{"compound": "La2Pt4ZnAg3", "space_group": "C222", "system": "+2% biaxial strain in the (100) plane", "method": "r²SCAN", "maximum first-shell bond length around zinc [Å]": 2.876, "out-of-plane strain normal to (100) [%]": -1.976}
{"compound": "trigonal MgCd₇SSe₇", "space_group": "P3m1, #156", "method": "DD-PBE0", "computed smallest valence-to-conduction band gap at the same k-point [eV]": 1.794}
{"compound": "monoclinic Sb₂SSeTe", "space_group": "P2₁/m, #11", "method": "rVV10", "lowest q = 0 optical phonon frequency ν_opt (minus sign if imaginary) [cm^-1]": 28.56}
{"compound": "K2Ba2AsP", "space_group": "P-4m2", "method": "r²SCAN", "highest zone-center phonon frequency of the computed cell [cm^-1]": 190.9, "formation energy referenced to the F4̄3m phases of KBaP and KBaAs [meV/atom]": 1.400}
{"compound": "monoclinic Nb₂Ta", "space_group": "C2/m, #12", "method": "LDA", "DOS near E_F (about ±0.2 eV) [states/eV per atom]": 1.380, "mean magnitude of the group velocity on the Fermi surface [10⁵ m/s]": 4.848}
{"compound": "cubic NbRhCo₄", "space_group": "F4̄3m, #216", "method": "r2SCAN+rVV10", "magnetic moment [μB/atom]": 1.20}
{"compound": "trigonal Hf₂SnS₄Se₂", "space_group": "P3̄m1, #164", "system": "[0001]–[11̄00] shear strain: +5.4%", "method": "LDA", "computed bandgap energy [eV]": 0.38}
{"compound": "tetragonal TaTiSi", "space_group": "I4/mmm, #139", "method": "PET-MAD-S 1.6 (machine-learned potential)", "bulk modulus B_0 [GPa]": 153}
{"compound": "monoclinic ZrMoS₄", "space_group": "Pm, #6", "system": "(001) in-plane biaxial strain of -1.5%", "method": "r2SCAN+D3(BJ)", "DOS near E_F (about ±0.2 eV) [states/eV per atom]": 0.547, "E(ε) − E(0) [meV/atom]": 5.992, "avg. in-plane stress (+ = tension) [GPa]": -3.387}
{"compound": "D03 trimanganese silicide", "method": "PBEsol+DMFT", "computed bandgap energy [eV]": 0.00, "expt.": "band gap = 0 eV (metallic, no gap)"}
{"compound": "BaAgBi", "space_group": "P63/mmc", "method": "r²SCAN", "lowest q = 0 optical phonon frequency ν_opt (minus sign if imaginary) [cm^-1]": 40.40}
{"compound": "rhombohedral In₂Ga₂S₃Se", "space_group": "R3m, #160", "method": "HLE16", "average ε_∞": 5.395, "orientationally averaged refractive index in the long-wavelength limit": 2.323}
{"compound": "chalcopyrite magnesium silicon arsenide", "system": "(110) in-plane biaxial strain of -3%", "method": "HSE06", "computed bandgap energy [eV]": 1.56, "expt.": "unstrained MgSiAs2 (I-42d): band gap = 1.83 eV"}
{"compound": "orthorhombic strontium tin oxide", "space_group": "Imma, #74", "system": "[001]–[100] shear strain: +6.75%", "method": "r²SCAN", "remark": "without LO-TO splitting", "ω_max(Γ) [cm^-1]": 769}
{"compound": "orthorhombic CsRbSbF₅", "space_group": "Amm2, #38", "system": "(100) in-plane biaxial strain of -1.6%", "method": "r²SCAN", "E(ε) − E(0) [meV/atom]": 1.007, "avg. in-plane stress (+ = tension) [GPa]": -0.518}
{"compound": "cubic Ba₂SnMnO₆", "space_group": "Fm3̄m, #225", "method": "r²SCAN", "remark": "not the ground state", "mean atomic volume [Å³/atom]": 12.9}
{"compound": "tetragonal VRu₂Zn", "space_group": "P4/mmm, #123", "method": "PBEsol", "bulk modulus B_0 [GPa]": 243}
{"compound": "monoclinic Lu₃H₃I₂ClBr₃", "space_group": "Cm, #8", "method": "r2SCAN+D3(BJ)", "remark": "without LO-TO splitting", "ω_max(Γ) [cm^-1]": 1169}
{"compound": "tetragonal Ta₃HfV₂C₆", "space_group": "P4mm, #99", "method": "r2SCAN+SOC", "mean atomic volume [Å³/atom]": 10.7}
{"compound": "tetragonal HfZrRu₂Sb₂", "space_group": "P4̄m2, #115", "system": "uniaxial strain ∥ [110]: +2.4%, transverse dimensions constant", "method": "PBEsol", "remark": "without LO-TO splitting", "ω_max(Γ) [cm^-1]": 199}
{"compound": "tetragonal BeAg₂SnTe₄", "space_group": "I4̄2m, #121", "method": "r²SCAN", "density [g/cc]": 5.841, "average nearest-neighbor distance ⟨d_NN⟩ [Å]": 2.598, "unit-cell parameter a [Å]": 6.087, "cell length c [Å]": 13.10, "mean first-shell distance at the Te site [Å]": 2.486}
{"compound": "orthorhombic SrLaAuSTe₂", "space_group": "Cmcm, #63", "system": "(001) in-plane biaxial strain of +0.8%", "method": "r²SCAN", "maximum first-shell bond length around gold [Å]": 2.768, "out-of-plane strain normal to (001) [%]": -0.487}
{"compound": "InAsO4", "space_group": "I41/a", "method": "PBEsol", "density [g/cc]": 6.422, "average nearest-neighbor distance ⟨d_NN⟩ [Å]": 1.807, "unit-cell parameter a [Å]": 4.856, "cell length c [Å]": 11.13, "average of the 8 shortest interatomic distances from the In site [Å]": 2.285}
{"compound": "monoclinic KIBr", "space_group": "C2/m, #12", "method": "PBEsol", "mean atomic volume [Å³/atom]": 45.0}
{"compound": "Ba2ScAuO6", "space_group": "Fm-3m", "method": "r2SCAN+D3(BJ)", "mean atomic volume [Å³/atom]": 13.6}
{"compound": "KLiBe2Sb2", "space_group": "P-3m1", "method": "MN12-SX", "computed smallest valence-to-conduction band gap at the same k-point [eV]": 1.545}
{"compound": "monoclinic Mg₄VSbAs₆", "space_group": "Cm, #8", "system": "constrained to the Mg₄VPAs₆ lattice", "method": "revM11", "remark": "doubtful", "computed bandgap energy [eV]": 5.27}
{"compound": "trigonal TaWSe₃Te", "space_group": "P3m1, #156", "method": "r2SCAN+D3(BJ)", "remark": "without LO-TO splitting", "ω_max(Γ) [cm^-1]": 294}
{"compound": "monoclinic Ga₂BNP₂", "space_group": "Cm, #8", "method": "vdW-DF2", "hole conductivity effective mass (directional harmonic mean) [m0]": 0.221}
{"compound": "monoclinic Sr₄MnPdO₆", "space_group": "C2/m, #12", "method": "PET-OMat-S (machine-learned potential)", "mean atomic volume [Å³/atom]": 15.6}
{"compound": "orthorhombic Hf₃TiCN₃", "space_group": "Amm2, #38", "method": "r²SCAN", "unit-cell parameter a [Å]": 3.186, "cell parameter along the b axis [Å]": 6.364, "cell length c [Å]": 8.969, "density [g/cc]": 11.64, "average nearest-neighbor distance ⟨d_NN⟩ [Å]": 2.219}
{"compound": "Al4PNSb2", "space_group": "P-4m2", "method": "PET-OMat-S (machine-learned potential)", "stiffness matrix element C44 [GPa]": 44.55, "ν_VRH": 0.287, "polycrystalline P-wave velocity [km/s]": 5.582, "aggregate shear-wave velocity V_S [km/s]": 3.048, "Debye temperature Θ_D from the average sound velocity [K]": 364.8}